Computed values

Crystal, Space group, System, Theory, Remark, Result, observed
SrB2C2, P4/mbm, -, MS-B86bl, -, volume per atom 12.2 Å³/atom, -
trigonal Al3InN3P, P3m1, -, SevenNet-l3i5 (machine-learned potential), without LO-TO splitting, highest Γ-point phonon frequency 698 cm^-1, -
tetragonal TlLi2I3, P-4m2, -, PET-MAD-S 1.6 (machine-learned potential), -, K0 16 GPa, -
ε-FeSi, P213, +2% biaxial strain in the (001) plane, r2SCAN meta-GGA, -, lowest zone-center optical phonon frequency (negative if imaginary) 218.4 cm^-1, -
trigonal Nb2WTaC4, P3m1, -, r2SCAN+SOC, -, density of states within about 0.2 eV of the Fermi energy 0.619 states/eV per atom, -
LiCa2BiO, P4/mmm, -, GGA-PBEsol, doubtful: the gap is so narrow that the bands may be inverted, mh* (harmonic average over directions) 0.072 mₑ, -
10H-SiC, P3m1, +0.5% uniaxial strain along [0001], DFT-LDA, -, volume per atom 10.3 Å³/atom, unstrained SiC (P3m1): volume 10.34 Å³/atom (diffraction)
GeO2, C2/c, -, r2SCAN meta-GGA, -, highest phonon frequency at q = 0 for the cell used in the calculation 1081 cm^-1, -
trigonal KSbS2, P-3m1, -, HISS, -, K0 45 GPa, -
V4Co4SiGe3, P-43m, -, GGA-PBEsol, -, S-wave velocity of the polycrystalline material 3.739 km s⁻¹; Debye temperature derived from elastic moduli 523.8 K, -
orthorhombic TlK2NaBr4, Cmmm, -, r2SCAN meta-GGA, -, electron effective mass 0.73 mₑ, -
tetragonal ordered PbS0.25Se0.75, P4/mmm, -, r2SCAN meta-GGA, -, lowest zone-center optical phonon frequency (negative if imaginary) -47.02 cm^-1, -
Ca4Cd, I4/m, -, DFT-LDA, -, lowest zone-center optical phonon frequency (negative if imaginary) 88.61 cm^-1, -
orthorhombic AgRbH2Br4, I222, -, r2SCAN+D3(BJ), -, E_form -0.88 eV/atom, -
Ba2CdCu, R3m, -, r2SCAN meta-GGA, -, volume per atom 41.3 Å³/atom, -
triclinic CuLu3O6, P-1, under uniaxial strain of +1% in the [100] direction, GGA-PBEsol, -, volume per atom 12.1 Å³/atom, -
orthorhombic ZrTiGe2Si2, F222, -, PBEsol+DMFT, -, largest lasting magnetic moment of any d shell in the paramagnetic regime 0.082 μ_B; highest instantaneous on-site magnetic moment of the d electrons 1.621 μ_B; quasiparticle mass renormalisation 1.063, -
LaIrSi, P4/nmm, -, GGA-PBEsol, -, Hill shear modulus 49.44 GPa; Hill-averaged Young's modulus 122.3 GPa; second-order elastic constant C11 209.6 GPa; second-order elastic constant C12 88.47 GPa; second-order elastic constant C13 42.26 GPa; second-order elastic constant C33 66.81 GPa, -
tetragonal MnCsSe2, I-4m2, -, PET-OMat-S (machine-learned potential), -, volume per atom 31.2 Å³/atom, -
ZrAg2In4, P4/mmm, -, GGA-PBEsol, -, ρ(300 K) 16.4 uOhm cm, -
trigonal Au9Pt2Li, P-3m1, -, HSE06 hybrid DFT, -, density of states within about 0.4 eV of the Fermi energy 0.257 states/eV per atom, -
tetragonal NbAlO4, I-4m2, -, r2SCAN meta-GGA, -, volume per atom 11.4 Å³/atom, -
rhombohedral KCsBrI, R3m, under uniaxial strain of +1% in the [0001] direction, DD-r2SCANH, -, computed band gap 6.52 eV, -
rhombohedral Bi2AuK4Rb, R-3m, -, HISS, -, computed minimum vertical band gap 1.301 eV, -